DFT results

With r2SCAN+rVV10, we obtain for RbNaCdCl4 (space group No. 11) a volume of 28.7 Å³ per atom. Calculations on ScZrIr2 (space group No. 123) with r2SCAN yield a volume of 17.2 Å³ per atom. Calculations on ordered Ba2AsI0.5Cl0.5 (space group No. 10) with r2SCAN+rVV10 yield a volume of 38.9 Å³ per atom. With r2SCAN, we obtain for LaRhIrSb2 (space group No. 129) a volume of 21.9 Å³ per atom. Calculations on La3Ni2Rh4 (space group No. 2) with r2SCAN yield a volume of 17.8 Å³ per atom. Calculations on LaPd (space group No. 62) with r2SCAN yield a volume of 25.5 Å³ per atom. With r2SCAN+rVV10, we obtain for Tl(HF)2(AsF6)F2 (space group No. 14) a volume of 11.8 Å³ per atom. When it is measured, the volume is 12.52 Å³/atom (200 K, diffraction). With r2SCAN, we obtain for Hf4TiRh3 (space group No. 47) a volume of 17.7 Å³ per atom. With r2SCAN, we obtain for Fe4Pd15Pt (space group No. 123) a volume of 14.5 Å³ per atom. With r2SCAN, we obtain for ordered Cs1.5K0.5ReO4 (space group No. 12) a volume of 21.8 Å³ per atom. Calculations on CaSeBr (space group No. 12) with r2SCAN+rVV10 yield a volume of 27.1 Å³ per atom. Calculations on Mg4Rh5Ir (space group No. 123) with r2SCAN yield a volume of 14.6 Å³ per atom. With r2SCAN, we obtain for Ba2Ag4In3Sn (space group P-4m2) a volume of 27.0 Å³ per atom. Calculations on ordered K1.5Na0.5InBr3 (space group No. 12) with r2SCAN+rVV10 yield a volume of 33.7 Å³ per atom. Calculations on Y5NiSb2 (space group Pnma) with r2SCAN+rVV10 yield a volume of 26.4 Å³ per atom. Calculations on Au5Zn2In (space group No. 65) with r2SCAN yield a volume of 17.2 Å³ per atom. With r2SCAN+rVV10, we obtain for Rb2TcBr4Cl2 (space group No. 139) a volume of 29.8 Å³ per atom. Calculations on Fe6Pd5Au (space group No. 71) with r2SCAN yield a volume of 13.9 Å³ per atom. With r2SCAN, we obtain for Yb2TcH6 (space group No. 225) a volume of 9.9 Å³ per atom. With r2SCAN, we obtain for Rb4YPu3O12 (space group No. 139) a volume of 15.9 Å³ per atom. Calculations on Pd6Ag2BAs (space group No. 148) with r2SCAN yield a volume of 15.6 Å³ per atom. Calculations on C7H4INO4 (space group No. 14) with r2SCAN+rVV10 yield a volume of 11.7 Å³ per atom. Calculations on Ta6Nb5Au (space group Immm) with r2SCAN yield a volume of 17.9 Å³ per atom. With r2SCAN, we obtain for Cr5Se8 (space group No. 12) a volume of 22.9 Å³ per atom. Calculations on Rb4KPu3O12 (space group Im-3m) with r2SCAN yield a volume of 16.7 Å³ per atom. Calculations on face-centered cubic lead with r2SCAN yield a volume of 31.2 Å³ per atom. In the lab, it shows a volume of 30.33 Å³/atom (diffraction). Calculations on Ca3PdIn3Sn2 (space group P-62m) with r2SCAN yield a volume of 25.3 Å³ per atom. With r2SCAN, we obtain for In15SnO24 (space group No. 148) a volume of 13.2 Å³ per atom. Calculations on NiPt (space group Pmmm) with r2SCAN yield a volume of 13.2 Å³ per atom. Calculations on CrAu14Zn (space group No. 38) with r2SCAN yield a volume of 17.2 Å³ per atom. With r2SCAN+rVV10, we obtain for AcTeCl (space group No. 62) a volume of 30.7 Å³ per atom. With r2SCAN, we obtain for Ni3RhZn4 (space group No. 47) a volume of 12.0 Å³ per atom.